compound & symmetry & theory & remark & calculated band gap [eV] & experimental value \\
\hline
Ga2Zn & P4/mmm, #123 & DFT (PBE) & - & 0.00 & - \\
WSnO4 & I4_1/a, #88 & hybrid DFT (HSE06) & - & 3.05 & WSnO4 (β (cubic), P213): band gap = 2.7 eV (direct, approximate) \\
CeBa2Li2O5 & C2/m, #12 & DD-r²SCANH with spin-orbit coupling & - & 4.90 & - \\
rock-salt TlBr & - & hybrid DFT (HSE06) & - & 2.71 & TlBr (CsCl type, Pm-3m): band gap = 2.68 eV (indirect) \\
AlFe16Ti7Si8 & Fm-3m, #225 & DFT (r2SCAN) & - & 0.00 & - \\
TaSmBa2O6 & C2/m, #12 & hybrid DFT (HSE06) & 4f levels left out & 5.06 & - \\
CuCs2Cl7 & I4/mmm, #139 & hybrid DFT (HSE06) & - & 1.77 & - \\
ferroelectric LiTaO3 & R3c & GW (G0W0@r²SCAN) & - & 5.90 & band gap = 4.8 eV (powder, UV-vis diffuse reflectance) \\
ThYb2S4 & I-42d, #122 & hybrid DFT (HSE06) & - & 1.78 & - \\
CuK2BAs2 & C2/m, #12 & hybrid DFT (HSE06) & - & 1.42 & - \\
Cs3Sb2Br9 & P-3m1, #164 & hybrid DFT (HSE06) & - & 2.38 & optical gap = 2.66 eV (powder, exciton absorption peak) \\
Cs2LiInF6 & Fm-3m & hybrid DFT (HSE06) & - & 7.71 & - \\
ScLiCs2Cl6 & Fm-3m, #225 & hybrid DFT (HSE06) & - & 5.38 & - \\
Sn2OF2 & C2/m, #12 & an optimally tuned hybrid with spin-orbit coupling & - & 4.00 & - \\
AgCsTe & P4/nmm, #129 & r²SCAN+rVV10 & - & 1.27 & - \\
ZrRaS3 & I4/mcm, #140 & r²SCAN+rVV10 & - & 1.16 & - \\
Ni2LaSb2 & P4/nmm, #129 & DFT (PBEsol) & - & 0.00 & - \\
Ba3B2N4 & Pnna, #52 & DFT (r2SCAN) & - & 1.45 & - \\
V2ZrO6F2 & C2/m, #12 & r²SCAN+D4 & - & 3.02 & - \\
WSn2O5 & C2/m, #12 & hybrid DFT (HSE06) & - & 3.03 & - \\
α-SnO & P4/nmm & optB86b-vdW & - & 0.16 & band gap = 0.7 eV (indirect, optical absorption) \\
LuH6P3O6 & R-3, #148 & hybrid DFT (HSE06) & - & 7.33 & - \\
ordered CaZr0.5Ti0.5O3 & R3, #146 & hybrid DFT (HSE06) & - & 5.64 & - \\
ReTlO4 & Pnma, #62 & hybrid DFT (HSE06) & - & 4.28 & - \\
CaSbSe2I & C2/m, #12 & DD-r²SCANH with spin-orbit coupling & - & 1.94 & - \\
Mo2Ti & P-3m1, #164 & DFT (r2SCAN) & - & 0.00 & - \\
KSnAs3O6 & R3 & G0W0 with spin-orbit coupling & - & 5.89 & - \\
Bi3TeBr7 & P-3m1 & HSE06+D3 & - & 2.76 & - \\
SeO2 & P4_2/mbc, #135 & hybrid DFT (HSE06) & - & 5.06 & - \\
NiRb2F6 & Fm-3m, #225 & hybrid DFT (HSE06) & - & 4.68 & - \\
ZrSe2S & P2_1/m, #11 & HSE06+D3 & - & 1.14 & - \\
CsBrF & I4/mmm, #139 & GW (G0W0@r²SCAN) & - & 5.70 & - \\